r2SCAN+U predicts that orthorhombic SmVO3(121) (Pnma, No. 62) has a CO adsorption energy (ΔE_ads) at a cationic metal or metalloid center of -0.90 eV.
DFT (r2SCAN) predicts that ScCoB4 (Pbam) has a formation energy of -0.65 eV atom⁻¹.
r2SCAN+rVV10 predicts that monoclinic CrIn15Sb8P8 (C2, No. 5) (remark: the magnetic order is undecided) has a largest local moment of 3.06 Bohr magnetons, a magnetization of 0.04 T and an energy of the lowest non-ferromagnetic order relative to the ferromagnetic state of 2 meV per magnetic atom.
DFT (r2SCAN) gives DyAl3C3 (P63/mmc) a volumetric mass density of 5.31 g/cm^3 and an E_compound − E_competing phases of -100 meV atom⁻¹.
DFT (r2SCAN) gives tetragonal Y4Sn2C (I4/mmm, No. 139) a formation energy of -0.84 eV atom⁻¹.
DFT (r2SCAN) gives monoclinic Fe5Ge (C2/m, No. 12) a G-modulus of 83 GPa and an elastic modulus of 214 GPa.
DFT (r2SCAN) predicts that monoclinic Hf2Ni6Pt (C2/m, No. 12) has a volumetric mass density of 12.67 g/cm^3, an E_compound − E_competing phases of 81 meV atom⁻¹, an energy of cohesion of 5.63 eV atom⁻¹ and a D(E_F) of 0.75 per eV per atom.
DFT (r2SCAN) gives the (001) surface of Lu8Y7MnO24 (C2/m) an E_surf of 1.13 J m⁻².
DFT (r2SCAN) gives the (112) surface of NaTaN2 (I-42d) (remark: may be polar) an E_surf of 1.71 J m⁻².
r2SCAN+rVV10 gives rhombohedral Y4PtS2 (R-3m, No. 166) (remark: the magnetic order is undecided) a largest local moment of 0.17 Bohr magnetons, a magnetization of 0.00 T, a magnitude of the spin polarization at the Fermi level of 0.00 % and an energy of the lowest non-ferromagnetic order relative to the ferromagnetic state of -1 meV per magnetic atom.
the study of a defect (r2SCAN, against HSE06's band edges) predicts that interstitial As in Ca2Ta2O7 (Fd-3m) has a defect formation energy (DFE) with E_F at the center of the band gap, under defect-favoring growth conditions of 4.57 eV and a midgap interstitial formation energy E_form relative to the elemental phase of 4.57 eV.
DFT (r2SCAN) gives the (100) surface of NaCu3Ru4O12 (Im-3) an E_surf of 1.40 J m⁻².
DFT (r2SCAN) predicts that hexagonal Hf2Mn3Ir(0001) (P63/mmc, No. 194) has an E_surf of 2.28 J m⁻².
r2SCAN+rVV10 predicts that orthorhombic PdS2 has a computed band gap of 0.07 eV. In the lab, it shows a band gap of 0.7 eV.
hybrid DFT (HSE06) gives AgSbTe (C2/m) a volumetric mass density of 6.62 g/cm^3 and an E_compound − E_competing phases of 42 meV atom⁻¹.
r2SCAN+rVV10 predicts that tetragonal Cd5TeSe4 (I-4, No. 82) has a computed band gap of 1.00 eV. As measured, CdSe0.8Te0.2 (alloy, P63mc) has a band gap of 1.56 eV (film, optical absorption).